Calculated properties

According to DFT-LDA, PbMg4SeTe4 (space group I4/mmm) (pressurized to 2 GPa) has a cell volume per atom of 25.2 A^3/atom.

At the DFT (PBEsol) level, RaAu2Cl6 (space group Immm) shows a cell volume per atom of 27.5 A^3/atom.

Measurements on unstrained CuGaSe2 (I-42d) find a volume of 21.76 Å³/atom (293 K, diffraction). According to PET-OMat-S (machine-learned potential), chalcopyrite CuGaSe2 ((100) plane strained biaxially by +1%) has a cell volume per atom of 22.8 A^3/atom.

At the SG4 level, HfScTa2Ga2 (space group Imma) shows a cell volume per atom of 18.6 A^3/atom.

According to r2SCAN meta-GGA, NaCaSb (space group F-43m) has a cell volume per atom of 33.3 A^3/atom.

At the r2SCAN meta-GGA level, W2V3MoCr2 (space group I4mm) shows a cell volume per atom of 13.7 A^3/atom.

According to DFT (PBEsol), Na2PtSe2 (space group Cmc21) has a cell volume per atom of 22.3 A^3/atom.

At the r2SCAN+D3(BJ) level, GaInS3 (space group Cmc21) shows a cell volume per atom of 22.3 A^3/atom.

At the r2SCAN meta-GGA level, MgY3C (space group Pm-3m) shows a cell volume per atom of 24.9 A^3/atom.

According to MS1, TiNbAu (space group P4/nmm) (uniaxially strained by +2.4% along [100]) has a cell volume per atom of 17.1 A^3/atom.

According to HSE06 hybrid DFT, Ti3Al5 (space group Pmmm) has a cell volume per atom of 15.8 A^3/atom.

According to BEEF-vdW, MoIrAl (space group Imma) has a cell volume per atom of 15.0 A^3/atom.

At the MACE-MPA-0 (machine-learned potential) level, WTi3N4 (space group Pmm2) shows a cell volume per atom of 9.7 A^3/atom.

According to HSE06 hybrid DFT, Ba2Br5 (space group Ibam) has a cell volume per atom of 33.3 A^3/atom.

When LaRuSi (P4/nmm) is measured, the volume is 20.92 Å³/atom (diffraction). At the DFT (PBEsol) level, LaRuSi (space group P4/nmm) shows a cell volume per atom of 20.7 A^3/atom.

At the r2SCAN meta-GGA level, SrSc2S2Se2 (space group Cccm) shows a cell volume per atom of 27.8 A^3/atom.